Hf2 S1 Se5 Sn2 (Pmn21); HSE06+D3; formation enthalpy -1.13 eV/atom
SnCl2 (Pmn21); DFT-HSE06; calculated E_gap 3.79 eV [expt.: SnCl2 (Pnma): band gap = 3.9 eV]
Al1 As2 Cs2 K1 (Ibam); r2SCAN+rVV10; ρ_calc 3.97 g/cc; energy above the convex hull of competing phases -21 meV atom⁻¹; cohesive energy E_c 2.76 eV/atom
K1 Li1 S1 (P4/nmm); DFT-HSE06; calculated E_gap 4.26 eV
Br2 Cd1 Se1 Sn1 (Cmcm); DFT-HSE06; calculated direct gap E_g^dir 2.93 eV
Lu3 Mo1 Sm3 Te2 (Amm2); DFT-PBEsol; ΔE(f → empty bands) in the Hubbard-I limit 5.4 eV
Cs2CdMn2S4 (P42/nnm); r2SCAN+rVV10; ρ_calc 4.26 g/cc; energy above the convex hull of competing phases 85 meV atom⁻¹; cohesive energy E_c 3.62 eV/atom
Sr4Fe4O11 (Cmmm); r2SCAN+U; current spin polarization along the optimal direction 0.0 %; max. AM spin splitting 0.00 eV; average altermagnetic spin splitting 0.000 eV; stabilization energy of the best altermagnetic state over the best non-altermagnetic state -19.3 meV per magnetic atom
Au1 Ba1 La1 Te3 (Cmcm); r2SCAN+rVV10; average volume per atom 33.6 A^3/atom
CoFe3O6 (Cm); DFT-HSE06; calculated E_gap 3.16 eV
RbNaPb2Se3 (C2); r2SCAN+rVV10; average volume per atom 34.0 A^3/atom
F6 Mg1 Rb1 Y1 (F-43m); DD-RSH-CAM with spin-orbit coupling; calculated E_gap 13.80 eV
F4 O4 Pb1 U2 (C2/m); r2SCAN+rVV10; maximum local magnetic moment 0.89 μB; J_s 0.00 T; energy gain of the FM state over the most stable alternative spin configuration -9 meV per magnetic atom
Al1 Li3 P2 (P42/mcm); DFT-HSE06; calculated E_gap 2.25 eV [expt.: Al1 Li3 P2 (orthorhombic, Cmce): band gap = 2.75 eV (approximate value)]
scheelite-type CaWO4; r2SCAN, quasi-harmonic to first order; average linear CTE at 300 K (r2SCAN) 12.0 10⁻⁶/K; r²SCAN mean coefficient of linear thermal expansion (CLTE) between 300 and 1000 K 13.3 10⁻⁶/K; average Grüneisen parameter at 300 K (r2SCAN) 1.23 [expt.: linear thermal expansion coefficient = 14.1 10⁻⁶/K (scheelite, polycrystal, 298 to 1123 K, dilatometry), Grüneisen parameter = 1.13 (tetragonal, 295 K, Hill average of measured adiabatic single-crystal elastic constants)]
Li4Ni2Cr3O9 (C2); r2SCAN+U; maximum local magnetic moment 2.31 μB; J_s 0.91 T; magnitude of the spin polarization at the Fermi level 100 %; energy gain of the FM state over the most stable alternative spin configuration 15 meV per magnetic atom
Tl2V2HBr5 (Cm); r2SCAN+U+rVV10; maximum local magnetic moment 1.95 μB; J_s 0.00 T; energy gain of the FM state over the most stable alternative spin configuration -134 meV per magnetic atom
Cs2 Fe1 O5 P1 (Pmn21); r2SCAN+U; formation enthalpy -2.27 eV/atom
Hf3 Ir2 Pt13 Sn2 (P2/m); DFT-PBE; formation enthalpy -0.75 eV/atom
ScBeGe (I41md); DFT-r2SCAN; total magnetic moment per atom 0.00 μB per atom
Co1 Ir2 Rh1 (P4/mmm); DFT-r2SCAN; total magnetic moment per atom 0.52 μB per atom
As2 Cd3 (I-42d); r2SCAN+rVV10; formation enthalpy -0.10 eV/atom [expt.: As2 Cd3 (I41/acd): formation enthalpy = -39 kJ/mol (298 K, thermochemical tables)]
Ba1 O11 Ta2 V2 (R-3m); DFT-HSE06; calculated direct gap E_g^dir 4.11 eV [expt.: band gap = 2.36 eV (powder, UV-vis diffuse reflectance)]
In7GeIrO8 (F-43m); DFT-r2SCAN; calculated E_gap 0.81 eV